DFT results

## MgHg2ZnTe4 (space group R3m), R3m order with 30% unlike pairs
HSE06 hybrid DFT results
theoretical VBM–CBM gap: 0.79 eV

## cubic RbCaRhF₆ (space group F4̄3m)
GW (G₀W₀@r²SCAN) results
theoretical VBM–CBM gap: 6.13 eV

## rhombohedral VB₂ (vanadium diboride) (space group R3̄m)
DFT (PBEsol) results
theoretical VBM–CBM gap: 0.00 eV
experimental value: VB2 (P6/mmm): band gap = 0 eV (a metal, no gap)

## tetragonal Mg₂GdCu (space group I4/mmm)
DFT (PBEsol) results
theoretical VBM–CBM gap: 0.00 eV

## cubic CrAu₃ (space group Pm3̄m), biaxially strained by +2% in the (001) plane, cell otherwise fixed
DFT (PBEsol) results
theoretical VBM–CBM gap: 0.00 eV

## orthorhombic PbZn₄S₃Se₂ (space group Imm2)
HSEsol+SOC results
theoretical VBM–CBM gap: 1.47 eV

## hexagonal Pt₂Si₃ (space group P6₃/mmc), uniaxially strained by -0.5% along [112̄0]
WC results
theoretical VBM–CBM gap: 0.00 eV

## tetragonal Co₂PdSi₂ (space group P4/mbm), biaxially strained by +2.4% in the (100) plane
DFT (PBEsol) results
theoretical VBM–CBM gap: 0.00 eV

## orthorhombic C₂HgN₂O₂ (space group Cmce)
CAM-B3LYP results
theoretical VBM–CBM gap: 7.99 eV
experimental value: optical gap = 4.4 eV (optical measurement)

## trigonal Ca₃Al₃Ge₂NbO₁₄ (space group P321), cell parameters taken from Ca₃Al₃Si₂NbO₁₄
HSE06 hybrid DFT results
theoretical VBM–CBM gap: 5.53 eV

## trigonal SrCoAlO₆ (space group P3̄1c)
HSE06 hybrid DFT results
theoretical VBM–CBM gap: 0.00 eV

## trigonal B₅AlSb₃As₃ (space group P3m1)
HSE06 hybrid DFT results
theoretical VBM–CBM gap: 0.00 eV

## monoclinic SrSn₅Te₆ (space group C2/m)
r2SCAN meta-GGA results
theoretical VBM–CBM gap: 0.59 eV

## cubic BeTe (beryllium telluride) (space group F4̄3m), biaxially strained by +1.6% in the (111) plane
r2SCAN meta-GGA results
theoretical VBM–CBM gap: 2.32 eV
experimental value: unstrained BeTe (zinc blende, F-43m): band gap = 2.8 eV (300 K, indirect, optical reflection)

## 1T-niobium diselenide
HSE06+D3(BJ) results
theoretical VBM–CBM gap: 0.00 eV
experimental value: NbSe2 (P63/mmc): band gap = 0 eV (a metal, no gap)

## rhombohedral RuCu₃Al₃ (space group R3m), uniaxially strained by +2% along [112̄0]
HISS results
theoretical VBM–CBM gap: 0.00 eV

## orthorhombic K₂SiAsP (space group Ima2), under uniaxial strain of -2.4% in the [001] direction, other dimensions fixed
r²SCAN50 results
theoretical VBM–CBM gap: 4.06 eV

## RuO4 (space group C2/c)
EV93 results
theoretical VBM–CBM gap: 2.45 eV

## rhombohedral SnCd₄Se₄Te (space group R3m)
BEEF-vdW results
theoretical VBM–CBM gap: 0.00 eV

## monoclinic HfSn₂S₂Se₄ (space group Cm), uniaxially strained by +1.6% along [010]
HSE06+D3 results
theoretical VBM–CBM gap: 1.29 eV

## orthorhombic BaPbHf₂O₆ (space group Pmm2), applied [001]–[010] shear of +4.5%
HSE06@PBE results
theoretical VBM–CBM gap: 4.96 eV

## triclinic Ag₂CdCa₃Ga₂S₈ (space group P1), P = 8 GPa
DFT (PBEsol) results
theoretical VBM–CBM gap: 1.81 eV

## MnFe3PtNi (space group Pmm2), at 5 GPa
HSE12 results
theoretical VBM–CBM gap: 0.00 eV

## hexagonal RhCo₃ (space group P6̄m2), uniaxially strained by +0.5% along [0001]
DFT-LDA results
theoretical VBM–CBM gap: 0.00 eV

## tetragonal FeCoPd₆ (space group P4/mmm)
MS-PBEl results
theoretical VBM–CBM gap: 0.00 eV

## orthorhombic CsNa₂As (space group Pmmn)
M05-2X results
theoretical VBM–CBM gap: 2.58 eV

## monoclinic KZr₂PbO₆ (space group C2/c)
DFT (PBEsol) results
theoretical VBM–CBM gap: 0.00 eV

## cubic LaGe (lanthanum monogermanide) (space group F4̄3m)
BEEF-vdW results
theoretical VBM–CBM gap: 0.00 eV
experimental value: LaGe (Pnma): band gap = 0 eV (a metal, no gap)

## beta-KrF2 (space group P42/mnm), at 2 GPa
DFT-LDA results
theoretical VBM–CBM gap: 2.87 eV

## orthorhombic Ag₂SiTe₃ (space group Imm2), uniaxially strained by -0.75% along [100]
SCAN+rVV10 results
theoretical VBM–CBM gap: 0.00 eV

## orthorhombic Cu₂GeS₃ (copper germanium sulfide) (space group Imm2), biaxially strained by +1% in the (001) plane
HSE06 hybrid DFT results
remark: doubtful
theoretical VBM–CBM gap: 0.63 eV
experimental value: unstrained Cu2GeS3 (Cc): band gap = 1.65 eV (powder, 295 K, quantum-efficiency edge)

## hexagonal TaC (tantalum monocarbide) (space group P6̄2m), biaxially strained by -1% in the (101̄0) plane
r2SCAN meta-GGA results
theoretical VBM–CBM gap: 0.00 eV